{"compound": "niobium nitride", "space_group": "Fm-3m", "system": "under 1.5 GPa", "method": "r²SCAN", "volume per atom [Å3/atom]": 11, "measured": "NbN (Fm-3m) at ambient pressure: volume 10.52 Å³/atom (diffraction)"}
{"compound": "Ba2HfSi2O8", "space_group": "P4bm", "method": "GGA-PBE", "formation energy from the elements [eV/atom]": -3.1}
{"compound": "MgLaLuGe2", "space_group": "Cmmm", "method": "GGA-PBEsol", "calculated energy band gap [eV]": 0.0}
{"compound": "Hf2NbSiO8", "space_group": "Cmm2", "method": "GGA-PBE", "volume per atom [Å3/atom]": 11}
{"compound": "CaZn2NSb", "space_group": "Pmmm", "method": "SevenNet-0 (machine-learned potential)", "volume per atom [Å3/atom]": 19}
{"compound": "Sb2Ni4O9", "space_group": "P21", "method": "PBE+U", "total magnetic moment per atom [μB per atom]": 0.0}
{"compound": "ScAl5N6", "space_group": "R3", "system": "under biaxial strain of +3% in the (11-20) plane, other dimensions fixed", "method": "LDA", "average nearest-neighbor distance ⟨d_NN⟩ [Å]": 1.926, "shortest center-to-vertex distance in the N coordination polyhedron [Å]": 1.889, "maximum first-shell bond length around nitrogen [Å]": 2.092}
{"compound": "BaPd2CSe", "space_group": "P4mm", "system": "under biaxial strain of +2% in the (100) plane", "method": "GGA-PBEsol", "volume per atom [Å3/atom]": 19}